DFT results

crystal	symmetry	theory	compression modulus [GPa]	lab value
CaMn2O4	Pbcm, no. 57	r2SCAN+U	127	-
Lu6N5	C2/m, no. 12	r2SCAN	157	-
Sc3TlB	Pm-3m, no. 221	r2SCAN	82	-
MgCuAl3	Pnma	r2SCAN+rVV10	84	-
CaCu3V4O12	R-3, no. 148	r2SCAN+U	226	-
Ti5GeSi2	Cmcm, no. 63	r2SCAN	145	-
Ca3Ga2Sn2	Immm, no. 71	r2SCAN	46	-
CuSnPSe	R3m, no. 160	r2SCAN+rVV10	72	-
GaAlSe3	Cc, no. 9	r2SCAN+rVV10	38	-
epsilon-TaN	P-62m, no. 189	PBEsol	330	bulk modulus = 288 GPa (powder, synchrotron X-ray diffraction in a diamond anvil cell)
Ba4AlSi3	Pmm2	r2SCAN	31	-
CON6	Pnma, no. 62	r2SCAN+rVV10	12	-
Sr2OTe	P4/nmm	r2SCAN+rVV10	49	-
YTi2Ga4	I4/mmm, no. 139	r2SCAN	102	-
CaY2O4	Cmcm	r2SCAN	130	-
MgH2Se2O8	P21/c	r2SCAN+rVV10	37	-
ErAgPb	P-62m, no. 189	r2SCAN	76	-
RbCO2N4	C2/c, no. 15	r2SCAN+rVV10	26	-
HfW2O8	P213, no. 198	r2SCAN+rVV10	104	bulk modulus = 69 GPa (α, 298 K)
CdZn2Se2S	Cmc21, no. 36	r2SCAN+rVV10	66	-
TaCoGe	Pnma, no. 62	r2SCAN	233	-
double perovskite Ba2ScTaO6	Fm-3m, no. 225	r2SCAN+rVV10	168	-
Mg2NbN3	P21/c, no. 14	r2SCAN	169	-
Ti3NbC	C2/m	r2SCAN	153	-
Sr3GaO	Pm-3m, no. 221	r2SCAN	44	-
Y3ZnGa2	P-3m1, no. 164	r2SCAN	70	-
NiRhGe2	P21/m, no. 11	r2SCAN	160	-
UMoO6	P21/c, no. 14	r2SCAN+rVV10	27	-
Ca2CoRu3B4	P-4m2, no. 115	r2SCAN	97	-
Li6Sr2Al	C2/m, no. 12	r2SCAN+rVV10	17	-
LiNiNbO4	P4322, no. 95	r2SCAN+U	123	-
ScCoSi	Pnma, no. 62	PBEsol	152	-